DFT results

| Formula | Symmetry | System | Functional | Remark | Result | experimental value |
|---|---|---|---|---|---|---|
| monoclinic PbP₇ | P2₁/c | - | DFT-r2SCAN | - | electronic dielectric permittivity ε_el (r2SCAN meta-GGA) 11.94 | - |
| tetragonal Ag₂GaAlS₄ | I4̄ | - | r²SCAN+rVV10 | - | heat of formation -0.76 eV atom⁻¹ | - |
| monoclinic MoMnAs₂(101) surface | P2₁/m | - | DFT-r2SCAN | on (101), next to Mn | r2SCAN dissociative adsorption energy of H₂O (adjacent fragments) -0.59 eV | - |
| orthorhombic MoAlGe(011) surface | F222 | - | DFT-r2SCAN | - | surface formation energy 1.94 J/m² | - |
| monoclinic Cu₈ScGa₇O₁₆(130) surface | C2/m | - | DFT-r2SCAN | - | surface formation energy 0.97 J/m² | - |
| Sc4ZrN4 | I4/m | - | DFT-r2SCAN | - | elongation of the Wulff shape 1; Wulff shape flatness 1.072; surface area fraction of the dominant form on the equilibrium crystal shape 64 %; Wulff-averaged surface energy 1.46 J/m²; formation energy of a 5-nanometer particle -1.721 eV atom⁻¹; sphericity of the equilibrium crystal shape 0.82 | - |
| Sr2Nb2O7 | Cmc21 | - | DFT-r2SCAN | - | volume per atom 13.9 Å³/atom | volume 13.58 Å³/atom (diffraction) |
| Bi2ZrO5 | Pnma | - | r²SCAN, of the electrons alone, at long wavelengths | - | optical index n 2.588; birefringence 0.181 | - |
| orthorhombic CuCdAlS₃ | C222₁ | - | DFT-HSE06 | - | calculated lowest direct bandgap 2.42 eV | - |
| tetragonal Pt₃Ge(101) surface | I4/mcm | - | DFT-r2SCAN | - | DFT-r2SCAN CO adsorption energy -1.874 eV | - |
| Cd15Be8RuO24 | P1 | (10-1) surface | DFT-r2SCAN | - | surface formation energy 0.93 J/m² | - |
| hexagonal Zr₂RuGa₃ | P6₃/mmc | - | r²SCAN+rVV10 | - | bulk modulus K 155 GPa | - |
| orthorhombic Zr₂TiN₂ | Immm | slab: large | RPBE | −1.36 eV on another face | OH adsorption energy using the revised PBE functional of Hammer, Hansen and Nørskov -1.655 eV | - |
| tetragonal In₂MoO₆ | P4₂/mnm | - | derived from a search for surface states (r²SCAN) | may differ on a face or cut of like energy | surface-to-bulk band gap ratio (semilocal DFT) 76 % | - |
| Ge7MoTe16 | I-4 | - | r²SCAN+rVV10 | - | heat of formation 0.01 eV atom⁻¹ | - |
| ZrTi2 | P6/mmm | (11-22) surface | r²SCAN+rVV10 | - | surface formation energy 2.21 J/m² | - |
| triclinic CuC₃N₃H₄Cl | P1̄ | - | DFT-r2SCAN | - | electronic dielectric permittivity ε_el (r2SCAN meta-GGA) 3.26 | - |
| Fe3NiSi | P213 | - | DFT-r2SCAN | - | lowest energy change on exchanging the positions of two dissimilar atoms 0.34 eV | - |
| orthorhombic Rb₂VO₃ | Cmcm | - | r²SCAN+U | - | calculated lowest direct bandgap 1.95 eV; calculated energy gap including spin-orbit interaction 1.94 eV | - |
| tetragonal CaPd₂Au₄(110) surface | I4/mmm | - | the study of adsorption in HSE06 (starting from r²SCAN's structures) | - | HSE06 adsorption energy of OH 0.22 eV; HSE06 adsorption energy of O 1.73 eV; HSE06 adsorption energy difference E_ads(O) − E_ads(OH) 1.51 eV | - |
| ZnAl2GeN4 | Pc | - | DFT-r2SCAN | - | volume per atom 10.9 Å³/atom | - |
| TiCo2B4 | Immm | (112) surface | RPBE | on (112), next to Co | RPBE activation energy for H₂* dissociation 0.14 eV; H₂ dissociation TS energy (RPBE) -0.02 eV | - |
| tetragonal Sr₂HfO₄ | P4₂/ncm | - | DFT-r2SCAN | - | D_calc 6.51 g/cc; E_hull (compound itself excluded from the hull) 11 meV per atom; cohesive energy of the solid 6.49 eV atom⁻¹ | - |
| monoclinic Hg₂InBi₅ | Cm | - | r²SCAN+rVV10 | - | D_calc 10.77 g/cc; E_hull (compound itself excluded from the hull) 106 meV per atom; cohesive energy of the solid 2.01 eV atom⁻¹; density of states at the Fermi energy 0.37 per eV per atom | - |
| tetragonal ZrGeO₄ | I4₁/a | - | r²SCAN+rVV10 | - | D_calc 6.04 g/cc; E_hull (compound itself excluded from the hull) -12 meV per atom; cohesive energy of the solid 6.42 eV atom⁻¹ | - |
| orthorhombic LiCoMnO₄ | Imma | - | DFT-r2SCAN | - | bulk modulus K 161 GPa | - |
| Ag6Au7 | R-3m | - | DFT-r2SCAN | - | volume per atom 18.6 Å³/atom | - |
| orthorhombic Cd₄Se₃S | Pmn2₁ | copper interstitial defect | the study of a defect (r²SCAN, against HSE06's band edges) | - | ΔE_f of the defect at midgap under optimal growth conditions for its formation 0.63 eV; interstitial formation energy at mid-gap (elemental reference) 0.63 eV | - |
| monoclinic Cr₃(PO₄)₂(011) surface | P2₁/c | - | r²SCAN+U | - | surface formation energy 0.65 J/m² | - |
| monoclinic Cu₂MoO₅ | C2/m | - | DFT-r2SCAN | - | heat of formation -1.40 eV atom⁻¹ | - |
| monoclinic GdMoO₄F | P2₁/c | - | r²SCAN+U | - | volume per atom 14.5 Å³/atom | - |
| orthorhombic Cd₂Zn₂Te₃Se | Cmm2 | - | DFT-r2SCAN | - | calculated band gap 1.14 eV | - |